Calculated properties

According to HSE06 hybrid DFT, HfO₃Zn in I4/mcm, tetragonal has a volume per atom of 12.1 Å3/atom. According to PET-OMat-S (machine-learned potential), Cu₂S₂SnTe in Imm2, orthorhombic has a volume per atom of 23.1 Å3/atom. According to HSE06+D3(BJ), C6Br4F8N2O6 in P-1 has a volume per atom of 16.9 Å3/atom. At the PET-OMat-S (machine-learned potential) level, VSnS3Se in Ima2 (+1% biaxial strain in the (001) plane) shows a volume per atom of 23.5 Å3/atom. According to DFT (PBEsol), CoMgMnPt in P4̄2m, tetragonal (biaxially strained by -1% in the (100) plane) has a volume per atom of 13.3 Å3/atom. According to rev-vdW-DF2, Ge₆NbTe₈ in R3̄, rhombohedral has a volume per atom of 30.3 Å3/atom. According to r²SCAN+rVV10, K₂N₂Ti in P3̄m1, trigonal has a volume per atom of 18.1 Å3/atom. At the r2SCAN meta-GGA level, PtPd7 in Cmmm shows a volume per atom of 15.0 Å3/atom. According to r2SCAN meta-GGA, bixbyite indium oxide (biaxially strained by +1.5% in the (111) plane) has a volume per atom of 13.4 Å3/atom. Experimentally, unstrained In2O3 (Ia-3) has a volume of 12.94 Å³/atom (diffraction). According to r²SCAN+rVV10, Co₂Si₂Y in I4/mmm, tetragonal has a volume per atom of 14.3 Å3/atom. According to PET-OMat-S (machine-learned potential), CaV2O4 in Cmcm (remark: not the ground state; doubtful: it relaxed to a cell whose proportions differ from the given one's by over 8%) has a volume per atom of 11.2 Å3/atom. Experimentally, CaV2O4 (Pnma) has a volume of 10.54 Å³/atom (diffraction). At the rVV10 level, Br₆C₆ in P2₁/c, monoclinic shows a volume per atom of 20.6 Å3/atom. At the r2SCAN meta-GGA level, As₃Ga₃InP in R3m, rhombohedral shows a volume per atom of 23.5 Å3/atom. According to PET-OMat-S+D3(BJ) (machine-learned potential), HfS₃Se₅Zr₃ in Cm, monoclinic (under 2 GPa pressure) has a volume per atom of 22.4 Å3/atom. According to rev-vdW-DF2, HfSi2C3 in P3m1 has a volume per atom of 11.6 Å3/atom. At the r2SCAN meta-GGA level, TaRh2Al in P4/mmm (-3% uniaxial strain along [110]) shows a volume per atom of 14.3 Å3/atom. At the vdW-DF2 level, Bi₂Se₃ (bismuth selenide) in C2/m, monoclinic (under 2 GPa pressure) shows a volume per atom of 30.8 Å3/atom. When Bi2Se3 (R-3m) at ambient pressure is measured, the volume is 28.38 Å³/atom (diffraction). At the DFT (PBEsol) level, InO₄ScZn in R3m, rhombohedral (biaxially strained by -2% in the (0001) plane) shows a volume per atom of 12.2 Å3/atom. According to PET-OMat-S (machine-learned potential), HgSe₅Sn₄ in R3̄m, rhombohedral has a volume per atom of 27.1 Å3/atom. According to r2SCAN meta-GGA, Cd₂SSn₂Te₃ in P4/mmm, tetragonal has a volume per atom of 28.3 Å3/atom. According to rigid-ion Morse (force field), Ba₃O₂₄Sr₅Ti₈ in P4/mmm, tetragonal (biaxially strained by +3% in the (110) plane) has a volume per atom of 12.9 Å3/atom. At the optPBE-vdW level, MoS₂Te₂Ti in P6̄m2, hexagonal shows a volume per atom of 22.8 Å3/atom. At the rVV10 level, Hf₃S₂SeTaTe₅ in Pm, monoclinic (biaxially strained by +3% in the (010) plane) shows a volume per atom of 29.3 Å3/atom. According to DFT (PBEsol), Cs₂F₆Ru in P3̄m1, trigonal has a volume per atom of 18.4 Å3/atom. At the vdW-DF2 level, CdZrO₃ (cadmium zirconate) in Pnma, orthorhombic (under 5 GPa pressure) shows a volume per atom of 13.2 Å3/atom. According to DFT (PBEsol), GeHfMg₄O₈ in C2/m, monoclinic has a volume per atom of 11.1 Å3/atom. According to optB88-vdW, InTaO₄ (indium tantalate) in Cmcm, orthorhombic (biaxially strained by -1.6% in the (001) plane) has a volume per atom of 14.8 Å3/atom. Experimentally, unstrained InTaO4 (P2/c) has a volume of 11.98 Å³/atom (diffraction). At the HSE06 hybrid DFT level, HgLiPtV in F4̄3m, cubic shows a volume per atom of 15.0 Å3/atom. At the GFN1-xTB (tight binding) level, Mo3VS8 in Pmm2 (remark: doubtful: it relaxed to a cell whose proportions differ from the given one's by over 8%) shows a volume per atom of 17.2 Å3/atom. At the HSE06+D3 level, C₈H₂₀Cu₂I₂N₄S₄ in P1̄, triclinic (under 2 GPa pressure) shows a volume per atom of 11.1 Å3/atom. Experiment gives C8H20Cu2I2N4S4 (P-1) at ambient pressure a volume of 12.75 Å³/atom (296 K, diffraction). According to MACE-MPA-0 (machine-learned potential), Co₆Nb₄Ta₃ in R3̄m, rhombohedral (biaxially strained by -0.75% in the (0001) plane) has a volume per atom of 14.3 Å3/atom. At the DFT (PBEsol) level, Ba₃O₅Zn₂ in Immm, orthorhombic shows a volume per atom of 16.6 Å3/atom.